Calculated properties

Q: What does PBEsol give for V2FePt5 (Cmmm) (remark: doubtful)?
A: The E_f is -0.46 eV atom⁻¹.

Q: What does r2SCAN+D3(BJ) give for a sheet of 3R-WS2 (R3m) (3 layers)?
A: The cleaving energy is 0.48 J m⁻².

Task: estimate the r²SCAN result for the point defect Na_W in tungsten digermanide (WGe2) (I4/mmm) (substituted fraction x = 1/9).
Answer: a-axis lattice constant 3.343 angstrom, length of lattice vector c 8.267 angstrom, average of the 10 shortest interatomic distances from the doping site 2.788 angstrom and per-atom volume change ΔV/V_0 2.241 %

Task: estimate the HSE06 result for the point defect Li_Si in andalusite (Al2SiO5) (substituted fraction x = 1/4).
Answer: substitution energy 10.73 eV

Q: What does BEEF-vdW give for BaSrMgZnN (Pmmm)?
A: The volume per atom is 26.7 Å³/atom.

Task: estimate the PBEsol result for BeZnS2 (Cm).
Answer: volume per atom 16.7 Å³/atom

Task: estimate the PBEsol result for the point defect Bi_V in a sheet of VPdTe4 (substituted fraction x = 1/6).
Answer: a-axis lattice constant 3.771 angstrom, b-axis length 6.158 angstrom, distance between the outermost atomic planes 4.138 angstrom, average of the 6 shortest interatomic distances from the doping site 3.060 angstrom and relative change in area per atom 3.521 %

Q: What does vdW-DF3-opt1 give for the point defect Ti_Hf (next to 4 Se and 2 Te) in Hf3ZrSe5Te3 (P1) (substituted fraction x = 1/6)?
A: The computed occupied-unoccupied gap is 0.000 eV.

Q: What does PBEsol give for the point defect Pd_Pt[0] in HfPtPdCu (I-4m2) (vs. pure elements, 32 atoms/cell)?
A: The energy of formation is 0.46 eV.

Q: What does r2SCAN+SOC give for the (110) surface of V2NbTa2C5 (I4/mmm) (8.7 Å film)?
A: The DOS near E_F (about ±0.2 eV) is 0.494 states/eV per atom.

Q: What does PBEsol give for Mg2SeS (P-4m2)?
A: The volume per atom is 24.3 Å³/atom.

Q: What does v2-sregTM give for the point defect Co_Li in ilmenite lithium niobate (with 12.5% cobalt)?
A: The computed max. energy gap near E_F is 1.933 eV and the computed occupied-unoccupied gap is 0.865 eV.
Experimentally, undoped LiNbO3 (R3c) has a band gap of 3.88 eV (UV absorption edge).

Task: estimate the TM result for Zr2TiGaC (Cmcm) (remark: doubtful: it includes the strain energy of another functional's geometry).
Answer: E_f -0.73 eV atom⁻¹

Q: What does r²SCAN give for AlSnS2 (R-3m)?
A: The DOS near E_F (about ±0.4 eV) is 0.178 states/eV per atom.

Q: What does PET-OMat-S (machine-learned potential) give for Mg3Sc4Rh (P4/mmm) (remark: without LO-TO splitting)?
A: The top zone-centre optical mode is 299 cm⁻¹.

Task: estimate the PBEsol result for RbCaCO3F (P-6m2).
Answer: computed bandgap 4.40 eV